[PET-MAD-S 1.6 (machine-learned potential)] K3RhClF5 (space group Cm): enthalpy of formation = -2.46 eV/atom
[EAM (force field)] WAl8 (space group I4/mmm), -1% biaxial strain in the (001) plane (remark: doubtful: it relaxed to a cell whose proportions differ from the given one's by over 8%): strain energy per atom = 1.030 meV atom⁻¹, half-trace of the in-plane stress tensor (compression negative) = -1.012 GPa
[SevenNet-0 (machine-learned potential)] hexagonal Zr3N (space group P6322), keeping the Zr3O lattice: bulk elastic modulus = 141 GPa
[LDA] orthorhombic HgVS2 (space group Pmc21), ferromagnetic: N(E) within ~0.4 eV of E_F = 0.611 states/eV per atom, max. atomic spin moment m_s = 0.003 Bohr magnetons
[r2SCAN+D3(BJ)] trigonal NbW3S3Se5 (space group P3m1), at 1 gigapascals: cell parameter a = 3.273 angstrom, c-axis lattice parameter = 25.14 angstrom, density = 8.083 g/cm^3, average nearest-neighbor distance = 2.491 angstrom, minimum first-shell distance around W = 2.419 angstrom, maximum first-shell W–neighbour separation r_max = 2.531 angstrom
[HSE06+D3] orthorhombic carbon dioxide (CO2) (space group Pbcn), at 4 gigapascals: theoretical E_g^dir = 8.587 eV
[HSE06+D3] rhombohedral LaF2I (space group R-3m), (0001) in-plane biaxial strain of +3%: theoretical E_g^dir = 5.007 eV
[r2SCAN] orthorhombic Al4NAs3 (space group Amm2), at 2 gigapascals: cell parameter a = 3.749 angstrom, lattice constant b = 7.556 angstrom, c-axis lattice parameter = 10.58 angstrom, density = 3.840 g/cm^3, average nearest-neighbor distance = 2.174 angstrom, minimum first-shell distance around Al = 1.962 angstrom
[r2SCAN] trigonal KTlHg2Sb2 (space group P-3m1): G_H = 13.60 GPa, VRH Young's modulus = 34.43 GPa, elastic stiffness c11 = 68.30 GPa, elastic stiffness c12 = 34.95 GPa, elastic stiffness c13 = 11.49 GPa, elastic stiffness c33 = 20.22 GPa
[r2SCAN] tetragonal Tl2GeTe (space group I-42d): density = 7.172 g/cm^3, average nearest-neighbor distance = 2.763 angstrom, cell parameter a = 6.526 angstrom, c-axis lattice parameter = 13.24 angstrom, average Tl-site bond length (4 nearest neighbors) = 2.851 angstrom
[r2SCAN] tetragonal Pt5Cu3 (space group P4/mmm): volume = 13.9 Å³ per atom
[HSE06] Fe4CoPd2Ni (space group I4/mmm) (remark: doubtful: it includes the strain energy of another functional's geometry): enthalpy of formation = -0.19 eV/atom
[r2SCAN] triclinic Sr2CaGa2P4 (space group P1): maximum first-shell Ga–neighbour separation r_max = 2.458 angstrom
[PBEsol] orthorhombic LaTiO3 (space group Pnma), +0.8% uniaxial strain along [001]: theoretical VBM–CBM gap = 0.00 eV [measured: unstrained LaTiO3 (orthorhombic perovskite, Pbnm, Pnma): band gap 0.2 eV]
[revTPSS] tetragonal PdPtSi2 (space group P4mm): N(E) within ~0.2 eV of E_F = 0.207 states/eV per atom, mean carrier speed at the Fermi energy = 6.935 10⁵ m/s
[PBEsol] Co2Cu3 (space group R-3m): lowest zone-center optical phonon frequency (negative if imaginary) = 74.30 cm⁻¹
[SOGGA] tetragonal Pb3NiN2O (space group P4/mmm): N(E) within ~0.2 eV of E_F = 0.609 states/eV per atom, spin polarization near the Fermi level = -8.74 %, max. atomic spin moment m_s = 0.142 Bohr magnetons
[r2SCAN+D3(BJ)] Sr3Bi2Se6 (space group R-3m), +2.4% uniaxial strain along [1-100]: hole eff. mass (directional harmonic avg.) = 0.640 m_e, strain energy per atom = 3.223 meV atom⁻¹, stress along the uniaxial loading direction (positive for tension) = 1.498 GPa
[PBEsol] CdZn6Se7 (space group R3m): volume = 23.1 Å³ per atom
[MACE-MPA-0 (machine-learned potential)] monoclinic Mg2Cd2Zn3S7 (space group Cm): lowest zone-center optical phonon frequency (negative if imaginary) = 36.87 cm⁻¹
[LDA] C5H9NO6S (space group P-1), -1.5% uniaxial strain along [001] (remark: doubtful): electron effective mass = 5.86 m_e
[GW (G₀W₀@PBEsol)] hexagonal aluminum diboride (AlB2) (space group P6/mmm), under uniaxial strain of -2% in the [1-100] direction: N(E) within ~0.2 eV of E_F = 0.118 states/eV per atom
[GAM] monoclinic WMo4 (space group C2/m): N(E) within ~0.2 eV of E_F = 0.564 states/eV per atom
[LDA] orthorhombic Ga2O2ClBr (space group Pmm2) (remark: doubtful: it includes the strain energy of another functional's geometry): enthalpy of formation = -1.73 eV/atom
[r2SCAN] rhombohedral In6O (space group R-3m): volume = 30.6 Å³ per atom
[PBEsol] orthorhombic Na2InGaSe4 (space group Amm2): volume = 28.3 Å³ per atom
[MACE-MPA-0+D3(BJ) (machine-learned potential)] tetragonal LiCd2AlTe4 (space group I-42m): volume = 31.9 Å³ per atom
[PBEsol] SiC (space group P3m1): enthalpy of formation = -0.27 eV/atom [measured: SiC (phase not stated): formation enthalpy -65.3 kJ/mol (298 K, marked uncertain)]
[SevenNet-0 (machine-learned potential)] hexagonal Hf4MgN2S (space group P-6m2): volume = 15.9 Å³ per atom
[optB86b-vdW] Au3In (space group I4/mmm): volume = 18.4 Å³ per atom [measured: Au3In (Pmmn): volume 17.98 Å³/atom (diffraction)]
[r2SCAN] trigonal ScInAlN3 (space group P3m1): enthalpy of formation = -1.15 eV/atom
[r2SCAN] tetragonal Sr2Ti2O5 (space group P4/mmm): cell parameter a = 3.920 angstrom, c-axis lattice parameter = 7.628 angstrom, density = 4.972 g/cm^3, average nearest-neighbor distance = 2.123 angstrom